First-principles data

compound	space group	system	experiment	method	computed energy gap [eV]
Ga2Rh3Zn	P4/mmm	-	-	BEEF-vdW	0.00
CdP4Sn2Sr	I-4	-	-	r2SCAN+D3(BJ)-ATM	0.53
CuAl2-type NiZr2	-	uniaxial strain ∥ [110]: +2.25%	unstrained NiZr2 (I4/mcm): band gap 0 eV (a metal, no gap)	AM05	0.00
Hg2Mg4SeTe5	P3m1	-	-	hybrid DFT (HSE06)	0.70
cubic monocalcium silicate perovskite	Pm-3m	uniaxial strain ∥ [001]: +2%	-	WC	3.76
magnesium tin nitride (MgSnN2)	I-42d	+2% uniaxial deformation along [100], cell otherwise fixed	unstrained MgSnN2 (alloy, Fm-3m): band gap 2.3 eV	DFT (r2SCAN)	1.41
2H-silver aluminium oxide	-	+1.5% equibiaxial strain in (11-20), other strain components zero	unstrained AgAlO2 (orthorhombic β, Pna21): band gap 2.95 eV	DFT (r2SCAN)	1.73
Pb3Si2	R-3m	-	-	HSEsol+SOC	0.00
Cd2Se3Zn	Cc	-	Cd2Se3Zn (alloy, P63mc): band gap 1.99 eV (295 K, photoluminescence)	GW (G0W0@r2SCAN)	1.72
Na2In3Br4Cl	C2/m	-	-	mBEEF	2.32
MnRu2Sn	R-3m	on the lattice of MnRu2Ga	-	hybrid DFT (HSE06)	0.00
AlLaZn	Imm2	(001)-plane biaxial strain: +1%	-	hybrid DFT (HSE06)	0.00
PtNi2Ga	P4/mmm	-	-	HSEsol	0.00
LiAlSe2O8	C2/m	-	-	hybrid DFT (HSE06)	5.19
RhPt2Zn	Cmmm	-4.5% biaxial strain in the (001) plane	-	hybrid DFT (HSE06)	0.00
As4B4InN	R3m	(10-10)-plane biaxial strain: -2.4%	-	PBE0	1.67